DFT results

Q: What does DFT-HSE06 give for LaVO4 in I41/a?
A: The calculated smallest valence-to-conduction band gap at the same k-point is 4.769 eV.

Task: estimate the DFT (LDA) result for monoclinic SnGe$_3$O$_4$ in Pm.
Answer: calculated smallest valence-to-conduction band gap at the same k-point 1.473 eV

Task: estimate the DFT-HSE06 result for trigonal AlBN$_2$ in P3m1 (+1% biaxial strain in the (0001) plane, other dimensions held).
Answer: calculated smallest valence-to-conduction band gap at the same k-point 6.344 eV

Task: estimate the DFT-HSE06 result for Zn5SSe4 in R3m.
Answer: calculated smallest valence-to-conduction band gap at the same k-point 2.470 eV
As measured, ZnS0.2Se0.8 (P63mc) has a band gap of 2.84 eV (nanostructure, UV-vis absorption edge).